Calculated properties

Compound  Space group  Case  Functional  Remark  Result  observed
Ir4NbV3  I4/mmm  -  optPBE-vdW  -  formation enthalpy -0.50 eV/atom  -
W$_{2}$MoAl  Ama2  -  r2SCAN  -  formation enthalpy -0.14 eV/atom  -
IrBiP  P21/c  -  PBEsol  -  compression modulus 144 GPa  -
Ta2O5  Pmmn  at 10 GPa  PET-OMat-S (machine-learned potential)  -  atomic volume 13.5 Å³ per atom  Ta2O5 (Pmmm) at ambient pressure: volume = 12.73 Å³/atom (diffraction)
AuAgCl$_{6}$  R$\bar{3}$  -1.5% biaxial strain in (0001), no Poisson relaxation  HSE06  -  nearest-neighbor distance averaged over all atoms 2.383 Å; smallest first-neighbour distance of silver 2.714 Å; longest Ag–neighbour distance in the first coordination sphere 2.714 Å  -
Al$_{5}$P$_{4}$As  I$\bar{4}$m2  uniaxially strained by -3.6% along [100]  WC  -  calculated band gap 1.00 eV  -
ScAg$_{2}$Ga$_{2}$  I4/mmm  same cell size and shape as YAg$_{2}$Ga$_{2}$  HSE12s  -  density of states within about 0.2 eV of the Fermi energy 0.438 states/eV per atom  -
TaW$_{2}$Ti  Imm2  -  HSEsol  -  density of states within about 0.2 eV of the Fermi energy 0.684 states/eV per atom; ⟨v$_{F}$⟩ 5.098 10⁵ m/s  -
InGaTe$_{2}$  P3m1  +2.4% isotropic strain within the (0001) plane  PET-OMat-S+D3(BJ) (machine-learned potential)  -  E(ε) − E(0) 7.881 meV atom⁻¹; mean biaxial stress (tension positive) 1.552 GPa  -
VSe  P6$_{3}$/mmc  uniaxially strained by -2% along [0001]  PBEsol  not the ground state  magnetization M 1.01 Bohr magnetons per atom  -
pyrite-type SiN$_{2}$  -  +2.4% biaxial strain in (001), no Poisson relaxation  r2SCAN  -  total (electronic + ionic) dielectric constant 11.7  -
NbNiIrPt  Pmmm  -  PET-OMat-S (machine-learned potential)  without LO-TO splitting  highest-frequency Γ mode without LO–TO splitting 188 cm-1  -
NaLiMgS$_{2}$  P3m1  -  PBEsol  -  lowest Γ-point phonon frequency excluding acoustic modes (imaginary reported as negative) 117.0 cm-1; orientationally averaged electronic relative permittivity ε$_{r}$,∞ 4.044; κ$_{l}$,avg (300 K) 3.499 W m⁻¹ K⁻¹; 300 K lattice thermal conductivity (LTC) transverse to the c axis 4.173 W m⁻¹ K⁻¹; c-axis κ$_{lat}$ at room temperature 2.152 W m⁻¹ K⁻¹; mean κ$_{lat}$ of the monoisotopic crystal at room temperature 3.517 W m⁻¹ K⁻¹  -
HfIrSb  F$\bar{4}$3m  same cell size and shape as TiIrSb  SCAN  -  calculated band gap 1.96 eV  -
ZrAuIn  P$\bar{6}$m2  -  rev-vdW-DF2  -  atomic volume 20.2 Å³ per atom  -
Ni$_{5}$Au  P4/mmm  -  HSE12s  doubtful: the cell isn't fully relaxed  magnetization M 0.90 Bohr magnetons per atom  -